First-principles data

trigonal Sn3SiGeC3 in P3m1, no. 156, 2D sheet, 1 layer by vdW-DF2 (remark: doubtful) → workfunction 4.06 eV
α-quartz SiO2 in P3221, (0001) surface, 7.3 Å film by PBE+D4 → calculated lowest direct bandgap 3.680 eV [lab value: bulk SiO2 (P42/mnm): optical gap 8.75 eV (single crystal, 290 K, optical absorption threshold)]
rhombohedral ZrTiN2 in R-3m, no. 166, neutral Zr antisite on the Ti site, 28-atom cell by LDA → density of electronic states g(E) within roughly 0.4 eV on either side of the Fermi level 0.397 states/eV per atom
monoclinic GaNbO4(001) in C2/m, no. 12, 6.3 Å film by r²SCAN (remark: doubtful: it includes the strain energy of another functional's geometry) → surface energy γ 0.69 J/m2
IrCuAl2 in Cmme, (110) surface, 8.7 Å film by rev-vdW-DF2 → density of electronic states g(E) within roughly 0.2 eV on either side of the Fermi level 0.385 states/eV per atom
A15 Nb3Ga by PBEsol → density of electronic states g(E) within roughly 0.4 eV on either side of the Fermi level 1.282 states/eV per atom
orthorhombic C in Fmmm, no. 69, 2D sheet, 4 layers by PBEsol → workfunction 4.30 eV [lab value: C (graphene monolayer, P63/mmc): work function 4.65 eV (monolayer, ultraviolet photoemission spectroscopy)]
orthorhombic ZrO2 in Pca21, no. 29 by HSE06@PBE → calculated bandgap 5.89 eV [lab value: ZrO2 (phase not stated): band gap 5.8 eV]
Nb3AsP2 in Cm by LDA → density of electronic states g(E) within roughly 0.4 eV on either side of the Fermi level 0.275 states/eV per atom
cubic SrTiO3, F replacing O, 1 in 24 by SevenNet-0+D3(BJ) (machine-learned potential) → energy of substitution -0.42 eV
monoclinic InGaAl2N4(010) in Cm, no. 8, 8.1 Å film by LAK (remark: doubtful: it includes the strain energy of another functional's geometry) → surface energy γ 1.84 J/m2
CaHfIrZn in F-43m, neutral Zn-on-Hf antisite, 32-atom cell by LDA → density of electronic states g(E) within roughly 0.4 eV on either side of the Fermi level 0.558 states/eV per atom
K2AgSbCl6 in Fm-3m by PET-OMAD-S (machine-learned potential) → mean atomic volume 28.8 Å^3/atom
monoclinic HfTaTe4 in P2/m, no. 10, Bi replacing Te (next to 2 Hf and 1 Ta), 1 in 16 by r²SCAN+D3(BJ) → energy of substitution 1.42 eV
tetragonal Ti2RuAl(110) in P4/mmm, no. 123, 8.8 Å film by PBEsol → density of electronic states g(E) within roughly 0.2 eV on either side of the Fermi level 0.908 states/eV per atom
monoclinic WMoS4 in Cm, no. 8, 2D sheet, 1 layer by r²SCAN+D3(BJ) → calculated lowest direct bandgap 1.856 eV [lab value: bulk WMoS4 (alloy, P63/mmc): smallest direct gap 1.85 eV (photoluminescence)]